Computed values

Formula, Space group, Case, Functional, Remark, Result, observed
MgCdSe2, "I-42d, #122", -, optB88-vdW, doubtful: it includes the strain energy of another functional's geometry, energy of formation -0.97 eV/atom, -
La2Rh2Pd2BiSbAs2, "P21/m, #11", 2 + 2 superlattice, DFT-r2SCAN, -, density of states within about 0.4 eV of the Fermi level 0.412 states/eV per atom, -
HfTaSi, "Pnma, #62", -, PET-OMat-S (machine-learned potential), -, bulk modulus 169 GPa, -
Sc2IrNi, "Fm-3m, #225", -, MACE-MPA-0 (machine-learned potential), -, volume 16.5 Å³/atom, -
Sc2VPO8, "P2/c, #13", 2 + 2 superlattice, OFR2, -, theoretical band gap 3.09 eV, "ScV0.5P0.5O4 (alloy, I41/amd): band gap = 3.46 eV (295 K, diffuse reflectance)"
tetragonal BiOBr, P4/nmm, -, rev-vdW-DF2, -, density 7.965 g/cm³; mean distance to the nearest neighbour 2.625 Å; lattice constant a 3.945 Å; lattice constant c 8.170 Å; mean distance from Bi to its 4 nearest neighbours 2.341 Å, "density = 8.08 g/cm³ (288 K), a = 3.915, c = 8.076 Å (tetragonal)"
Zn2TaN3, "Cmc21, #36", -, DFT-PBEsol, -, theoretical band gap 2.19 eV, "Zn2TaN3 (alloy, P63mc): band gap = 2.4 eV (film, UV-Vis absorption)"
Nb2IrPtSi2, "P21/c, #14", 2 + 2 superlattice, TM, -, density of states within about 0.4 eV of the Fermi level 0.466 states/eV per atom, -
Zr3Au2In, "P4/mmm, #123", -, DFT-r2SCAN, -, lattice constant a 3.142 Å; lattice constant c 12.37 Å; density 10.64 g/cm³; mean distance to the nearest neighbour 3.000 Å; mean distance from Au to its 12 nearest neighbours 3.032 Å, -
Ca2LiCdGa6, "P-4m2, #115", 1 + 1 superlattice, OFR2, -, density of states within about 0.4 eV of the Fermi level 0.302 states/eV per atom, -
FeNiZn4CdAg, "Pmmm, #47", 1 + 1 superlattice, PET-OMat-S (machine-learned potential), -, elastic Debye temperature 276.8 K, -
LaYZn2As2O2, "P4mm, #99", 1 + 1 superlattice, LDA+U, -, bulk modulus 85 GPa, -
Na2TiAlTe4, "P-3m1, #164", 1 + 1 superlattice, PBEsol+DMFT, -, largest lasting moment of a d shell in the paramagnet 0.674 μB; largest instantaneous moment of a d shell 1.668 μB; mass enhancement of the quasiparticles 1.681, -
Mo2Pd3Au3, Pmmm, 1 + 1 superlattice, DFT-r2SCAN, -, volume 15.9 Å³/atom, -
CdHgSe2, "R-3m, #166", -, DFT-r2SCAN, -, theoretical band gap 0.00 eV, -
LiCuAl2Se2S2, "C2, #5", 1 + 1 superlattice, DFT-HSE06, -, hole mass (harmonic mean over directions) 1.103 m_e, -
SrMg2CuIn, "I4mm, #107", -, DFT-HSE06, -, theoretical band gap 0.00 eV, -
Sn3Pb3SeSTe4, "P1, #1", 2 + 2 superlattice, DFT-r2SCAN, doubtful: the gap is so narrow that the bands may be inverted, mean electron mass 0.16 m_e, -
V2Ru3Ge2, "R3m, #160", -, DFT-HSE06, -, theoretical band gap 0.84 eV, -
HfTiZr2S2Se6, "Pm, #6", 1 + 1 superlattice, r2SCAN0, doubtful: the result may have an error that comes from the set-up or the analysis, onset of strong absorption (10 per μm) 2.385 eV, -
MgZr2In, "P4/mmm, #123", -, DFT-HSE06, -, energy of formation -0.22 eV/atom, -
Sc4SnGeS2, "P2/c, #13", 2 + 2 superlattice, DFT-PBEsol, -, density of states within about 0.4 eV of the Fermi level 0.558 states/eV per atom, -
ScInTe2, "P-3m1, #164", 1 + 1 superlattice, DFT-r2SCAN, -, theoretical band gap 0.00 eV, -
TaNbIr6, P-3m1, 2 + 2 superlattice, PET-OMat-S (machine-learned potential), -, bulk modulus 311 GPa, -